Calculated properties

Crystal & Space group & System & Functional & Remark & Result & experiment \\
\hline
Mg3Sb2 (magnesium antimonide) & Pn-3m & - & DFT (LDA) & - & volume per atom 28.8 Å3/atom & Mg3Sb2 (P-3m1): volume 26.18 Å³/atom (diffraction) \\
InAlN2 & R-3m & - & DFT-r2SCAN & - & wavenumber of the lowest-lying optical phonon at the Brillouin zone centre (negative if imaginary) 112.3 cm^-1 & - \\
SnGe & F-43m & - & DFT (LDA) & - & volume per atom 28.2 Å3/atom & - \\
Na3As (sodium arsenide) & Fm-3m & - & DFT-PBEsol & without LO-TO splitting & highest Γ-point phonon frequency 180 cm^-1 & - \\
ZnHgI4 & P-4m2 & +1.2% biaxial strain parallel to (001) & PBE+D3(BJ) & - & strain along the (001) plane normal -1.591 % & - \\
ZrSnS4 & Cmmm & lattice parameters set to VSnS4 values & DFT-PBE & - & density of electronic states g(E) within roughly 0.2 eV on either side of the Fermi level 0.095 states/eV per atom & - \\
InTe & - & sheet & DFT-r2SCAN & - & ionization energy 5.65 eV & - \\
OsSb2 & Pnnm & - & DFT-PBEsol & - & average electron effective mass 0.67 m_0 & - \\